Simulation summary

Compound	Space group	System	Method	Volume [Å³/atom]	experiment
B1 TaC	-	biaxially strained by +1.6% in the (001) plane	DFT (LDA)	11	unstrained TaC (Fm-3m): volume 11.04 Å³/atom (diffraction)
antifluorite Li₂Se	-	-	DFT-r2SCAN	18	volume 18.05 Å³/atom (diffraction)
Li3Sb	Fm-3m	-1% uniaxial strain along [111]	PET-MAD-S 1.6 (machine-learned potential)	17	unstrained Li3Sb (Fm-3m): volume 17.64 Å³/atom (diffraction)
AlB2-type NbB2	P6/mmm	-	DFT-PBE	9	-
B2 CoAl	Pm3̄m	-	DFT-PBEsol	11	-
bcc Nb	-	under 15 GPa	GFN1-xTB (tight binding)	17	Nb (Im-3m) at ambient pressure: volume 18.56 Å³/atom (diffraction)
L1₁-ordered PtCu	-	under 10 GPa	MACE-MPA-0 (machine-learned potential)	13	-
rock-salt NaF	Fm3̄m	under 6 GPa	DFT (LDA)	11	NaF (Fm-3m) at ambient pressure: volume 12.44 Å³/atom (303 K, diffraction)
BN	P6̄m2	-	rev-vdW-DF2	9	BN (F-43m): volume 5.91 Å³/atom (diffraction)
VMoN	I4₁md	-	DFT-r2SCAN	11	-
CdBi₂O₆	P3̄1m	-	PET-OMat-S (machine-learned potential)	15	CdBi2O6 (P321): volume 13.93 Å³/atom (diffraction)
wurtzite MgSe	P63mc	-	DFT-PBEsol	26	-
Rb₃TaO₈	I4̄2m	-	DFT-PBEsol	17	volume 16.76 Å³/atom (diffraction)
Zr₃CN₂	I4/mmm	-	DFT-r2SCAN	12	-
WPtGe₂	Fm3̄m	-	DFT-PBEsol	15	-
kotulskite (PdTe)	-	-	DFT-PBE	22	volume 21.17 Å³/atom (diffraction)
CdZnSe2	R3m	-	DFT-PBEsol	25	-
Mg₈SnGe₃	Pm3̄m	-	PET-OMAD-S (machine-learned potential)	22	-
SrCd₂Sb₂	P3̄m1	-	AM05	30	volume 30.04 Å³/atom (diffraction)
rock-salt LiCl	-	biaxially strained by -3% in the (110) plane	DFT-r2SCAN	16	unstrained LiCl (Fm-3m): volume 17.00 Å³/atom (diffraction)
D022 NbGa₃	-	-	DFT-PBEsol	15	volume 15.65 Å³/atom (293 K, diffraction)
K₂NaInF₆	Fm3̄m	-	DFT-PBEsol	16	-
alpha-MoB2	P6/mmm	at 5 GPa	DFT-PBE	9	MoB2 (P6/mmm) at ambient pressure: volume 8.36 Å³/atom (diffraction)
α-Pt₂Si	-	biaxially strained by -1.5% in the (001) plane	revPBE	16	unstrained Pt2Si (I4/mmm): volume 15.49 Å³/atom (diffraction)